First-principles data

At the r²SCAN level, SrBeSbF (P4/nmm) shows an average volume per atom of 20.1 A^3/atom.

At the G0W0 from r2SCAN level, tetragonal Zr5Te4 (#87) shows an inelastic lifetime τ of 2 eV electrons in the G0W0 approximation of 5.6 fs, a G0W0 electron inelastic mean free path at 2 eV of 1.6 nm, a G0W0 electron inelastic mean free path at 5 eV of 0.5 nm, a hot-hole lifetime at 2 eV (G0W0) of 3.9 fs and an inelastic scattering length of holes at 2 eV in the G0W0 approximation of 1.0 nm.

According to r²SCAN, orthorhombic ZnGaON (#26) has an average volume per atom of 11.6 A^3/atom.

According to r2SCAN, Reuss's bound at 300 K, cubic Si7C (#215) has a Reuss bulk modulus KR at 300 K (r2SCAN) of 110.2 GPa.

According to r²SCAN, monoclinic Ag4Cd4Ga3AlTe6Se6 (#3) has a formation energy of -0.53 eV/atom.

According to AMSET without the carriers' screening of phonons (r2SCAN's bands fitted to HSE06's, with spin-orbit coupling), Cu2HgSiTe4 (Pmn21) (temperature: 600, bands: hse06, carriers: holes, doping: 19) has a S (AMSET, p = 10¹⁹ cm⁻³, T = 600 K) of 344 μV K⁻¹, an AMSET-calculated p-type power factor maximized over carrier concentration at 600 K of 17.3 μW/(cm K²), a peak thermoelectric power factor (PF) for holes along the most favorable axis calculated with AMSET at 600 K of 18.4 μW/(cm K²), an AMSET p-type PF_best/PF_worst at 600 K and the optimal doping for the best axis of 1.2 and a p-type zT_max at 600 K for an assumed κ_lat of 0.63.

According to Boltzmann equation in r2SCAN, Fe2VAl (Fm-3m) has a r2SCAN BTE coherent share of κ_lat at 300 K of 0.16 %, a κL anisotropy (max/min) at 300 K from the r²SCAN phonon BTE of 1.00, a minimum over directions of the lattice thermal conductivity κl at 300 K from r2SCAN Boltzmann transport of 89.46 W/(m K), an average frequency-normalised phonon linewidth at 300 K (Boltzmann transport, r2SCAN) of 0.16 % and an average lattice thermal conductivity at 300 K (r2SCAN) of 89.46 W/(m K). In experiments on it, the thermal conductivity is 26 W/(m K) (polycrystal, 300 K, less the electrons' part, laser flash and 3-omega).

According to r2SCAN+rVV10, a (100)-oriented orthorhombic CsNdCuTe3 surface (#63) has a surface energy per unit area of 0.36 J m⁻².

At the r²SCAN level, cubic boron arsenide (#216) shows an average volume per atom of 13.7 A^3/atom. In the lab, BAs (F-43m) shows a volume of 13.63 Å³/atom (diffraction).

At the r2SCAN+rVV10 level, monoclinic La3YSb4Te4 (#8) shows a bulk modulus of 57 GPa.

According to r²SCAN, tetragonal YSnI (#129) has a principal plasma energy ratio ħω_p,mid/ħω_p,max of 1, a planar-surface αs of 60 %, a T_vis (daylight, 200 nm thick film) of 0.00 %, a localised surface plasmon Q factor (−ε1/ε2) for 555 nm light of 0.00, a R at 555 nm of 35 % and a polarization-dependent reflectance difference (555 nm) of 5 points.

According to r²SCAN, tetragonal AgGaSnSiP4 (#82) (temperature: 300, grain: 50) has a lattice thermal conductivity along the c axis at 300 K (BTE, r2SCAN) of 14.17 W/(m K) and a fraction of bulk lattice thermal conductivity retained at a grain size of 50 nm at 300 K (r2SCAN) of 22 %.

At the r2SCAN+rVV10 level, the (110) surface of CdZn3Se4 (I-42m) shows a surface energy per unit area of 0.53 J m⁻².

According to the Boltzmann equation for a metal (r2SCAN, scaled by Ziman's formula, with PBEsol's spin-orbit correction), RhSn (P-62m) (spin-orbit: if heavy) has a phonon-limited resistivity at 77 K from the Ziman formula (r2SCAN, including any spin-orbit correction) of 1.14 μΩ-cm.

According to r²SCAN, rhombohedral Cu3SeS2 (#166) has a current spin polarisation (positive for majority spin) of 0.00 %, a min. plasma freq. over all directions of 2.60 eV, an ωp (maximum over directions) of 4.52 eV, a ρλ product of 13.6 10⁻¹⁶ Ω m², a ρλ along the best axis of 10.7 10⁻¹⁶ Ω m² and a ρ × λ (worst-case axis) of 28.7 10⁻¹⁶ Ω m².

According to HSE06, triclinic Ca2Se7O16 (#1) has a theoretical band gap Eg of 4.66 eV.

According to r2SCAN+rVV10, a (102)-oriented monoclinic BeCdAs4 surface (#7) (remark: may be polar) has a surface energy per unit area of 0.70 J m⁻².

According to Boltzmann equation in r2SCAN, trigonal GeSi7O16 (#152) has an average frequency-normalised phonon linewidth at 300 K (Boltzmann transport, r2SCAN) of 1.70 % and an average lattice thermal conductivity at 300 K from the Boltzmann transport equation with r2SCAN of 3.63 W/(m K).

According to r²SCAN, orthorhombic CrSi2O5 (#62) has a formation energy of -2.70 eV/atom.

According to phonons alone in r2SCAN, at 300 K, hexagonal BaNbO3 (#194) has a r2SCAN electron mean free path at 300 K, including any spin-orbit correction of 7.2 nm and a resistivity due to phonon scattering at 300 K, calculated with the r2SCAN functional and any correction for spin-orbit interaction of 52.47 μΩ-cm.

At the r2SCAN+rVV10 level, monoclinic Cs5SnP3 (#14) shows an average volume per atom of 36.7 A^3/atom.

According to r²SCAN, a (11-20)-oriented rhombohedral CaGdCoNi3 surface (#160) has a WF of 3.20 eV.

At the r²SCAN level, a (0001)-oriented rhombohedral CoGa surface (#166) shows a surface energy per unit area of 1.68 J m⁻².

According to r²SCAN, tetragonal WRe (#131) has a logarithmically averaged phonon energy ħω_log of 11.1 meV, a r2SCAN London penetration depth λL in the clean limit of 64 nm, a ξ0 (clean limit, r2SCAN) of 11 nm, a relative width of the superconducting gap distribution on the Fermi surface (r2SCAN functional) of 27 % and a r2SCAN product λ⟨ω²⟩ of EPC constant and mean square phonon frequency of 300 meV².